compound	space group	case	method	remark	result	measured
YNi$_{2}$Si$_{2}$	I4/mmm	at 6 GPa	MACE-MPA-0 (machine-learned potential)	-	average volume per atom 15 Å³ per atom	YNi2Si2 (I4/mmm) at ambient pressure: volume 14.97 Å³/atom (diffraction)
zinc-blende AlP	F-43m	-1.5% uniaxial strain along [001]	MACE-MPA-0+D3(BJ) (machine-learned potential)	-	strain energy 0.970 meV atom⁻¹; applied uniaxial stress (σ > 0 for tension) -1.010 GPa	-
PtAl3	C2/m	-	GGA-PBE	-	ρ 7.347 g/cm3; mean nearest-neighbour distance 2.591 Å; a-axis lattice constant 8.703 Å; lattice parameter b 3.123 Å; length of lattice vector c 4.638 Å; ∠(a, c) of the conventional cell 98.21 °	-
MoSeS	C2/m	-1% biaxial strain in the (100) plane	DFT-LDA	-	harmonic mean of the directional hole effective masses 0.864 m0; strain energy 3.093 meV atom⁻¹; average in-plane stress (tensile positive) -2.735 GPa	-
BaSiCS	-	two-dimensional (2D) nanosheet	GGA-PBEsol	doubtful	mean bond length between the Ba site and its 3 nearest neighbours 2.501 Å	-
ferberite (iron tungstate)	-	+2% uniaxial strain along [001]	r²SCAN	-	net magnetization 0.7 μ_B/atom	-
SrV$_{4}$O$_{8}$	C2/m	-	PBE+U	-	average volume per atom 14 Å³ per atom	-
IrPt$_{3}$Si$_{4}$	Pm	-	GGA-PBE	-	θ$_{D}$ from elastic constants 343.1 K	-
WMoO$_{6}$	P2$_{1}$/m	-1% uniaxial strain along [001]	rev-vdW-DF2	-	electron effective mass m* 0.52 m0	-
Ga2ScB3N6	P3m1	-	GGA-PBE	-	theoretical direct gap E$_{g}$,dir 2.444 eV	-
CeNi$_{4}$Si	Cmmm	-	optB86b-vdW	doubtful	density of states within about 0.2 eV of the Fermi energy 1.055 states/eV per atom	-
HfPtSe$_{10}$	-	two-dimensional (2D) nanosheet	DFT-LDA	-	vacuum work function 5.6 eV	-
NASICON-type RbSn$_{2}$P$_{3}$O$_{12}$	-	+1.6% uniaxial strain along [0001]	PET-MAD-S 1.6 (machine-learned potential)	-	average volume per atom 13 Å³ per atom	unstrained RbSn2P3O12 (R-3): volume 13.39 Å³/atom (293 K, diffraction)
CdHgS2	R3m	+2.4% biaxial strain in the (0001) plane	r²SCAN	-	average volume per atom 26 Å³ per atom	-
NaAuHg	P$\bar{6}$m2	-	SevenNet-0 (machine-learned potential)	-	average volume per atom 23 Å³ per atom	-
chromium nitride	P$\bar{6}$m2	-	PET-MAD-S 1.6 (machine-learned potential)	-	lowest ω$_{opt}$(Γ) (< 0 if imaginary) 387.8 1/cm	-